DFT results

Calculations on Cr₂NiS₄ (Fd3̄m, no. 227) with HSE06 (remark: doubtful) yield a highest spin magnetic moment among all atomic sites of 2.936 Bohr magnetons. Experiment gives Cr2NiS4 (monoclinic, C2/m) an ordered moment of 2 μB (for Cr, neutron diffraction).
Calculations on the (10-10) surface of Mg2MnPd3 (P-3m1) (3.8 Å film) with PBEsol (remark: not the ground state; doubtful: the result may have an error that comes from the set-up or the analysis) yield a highest spin magnetic moment among all atomic sites of 4.093 Bohr magnetons.
With r2SCAN, we obtain for a (100) slab of MnCaCsCl₆ (C2, no. 5) (film thickness 13.8 Å) a highest spin magnetic moment among all atomic sites of 3.761 Bohr magnetons.
With LDA, we obtain for cubic perovskite SrFeO3 (Pm-3m) a highest spin magnetic moment among all atomic sites of 2.519 Bohr magnetons. In the lab, it shows an ordered moment of 2.96 μB (for Fe, at 2 K, by neutron diffraction, on a single crystal).
With r2SCAN, we obtain for a neutral P vacancy (site 4 of 4) in B3P2Sb (P3m1) (48-atom cell) (remark: doubtful: the cell, or its vacuum, may be too small for this result) a highest spin magnetic moment among all atomic sites of 0.374 Bohr magnetons.
Calculations on a (112̄0) slab of NiMnF₆ (R3̄, no. 148) (film thickness 4.9 Å) with r2SCAN yield a highest spin magnetic moment among all atomic sites of 3.186 Bohr magnetons.
With PBEsol+U, we obtain for PuO2 (Fm-3m) a highest spin magnetic moment among all atomic sites of 4.351 Bohr magnetons.
Calculations on a (112̄0) slab of PbCuF₆ (R3̄, no. 148) (film thickness 10.8 Å) with r2SCAN yield a highest spin magnetic moment among all atomic sites of 0.803 Bohr magnetons.
With HSE06, we obtain for CrTiC (P6̄2m, no. 189) (remark: doubtful) a highest spin magnetic moment among all atomic sites of 1.966 Bohr magnetons.
With DSH, we obtain for Ba substituting for Rb (10-fold site) in Rb5CoTeO2 (P4/mmm) (1 in 20) a highest spin magnetic moment among all atomic sites of 2.365 Bohr magnetons.
Calculations on perovskite URbO₃ with PBE0 yield a highest spin magnetic moment among all atomic sites of 1.070 Bohr magnetons. Experiment gives it an ordered moment of 0.2 μB (for U, roughly, at a low temperature, by neutron diffraction, on a powder).
Calculations on a (010) slab of VTiO₄ (P2₁/m, no. 11) (film thickness 7.3 Å) with TASK yield a highest spin magnetic moment among all atomic sites of 1.837 Bohr magnetons.
Calculations on Mo substituting for Ge in rutile GeO2 (P42/mnm) (1 in 16) with r2SCAN+D3(BJ) (remark: doubtful: differences from other cells or methods may come from unequal k-meshes, smearings or other settings) yield a highest spin magnetic moment among all atomic sites of 1.217 Bohr magnetons.
Calculations on Sn₄MnTe₅ (I4, no. 79) with LDA (remark: not the ground state) yield a highest spin magnetic moment among all atomic sites of 4.590 Bohr magnetons.
With HSE06+D3(BJ), we obtain for Hf3VS2Se6 (Cm) a highest spin magnetic moment among all atomic sites of 1.190 Bohr magnetons.
Calculations on GdCsS₂ (R3̄m, no. 166) with SCAN+rVV10 yield a highest spin magnetic moment among all atomic sites of 6.852 Bohr magnetons.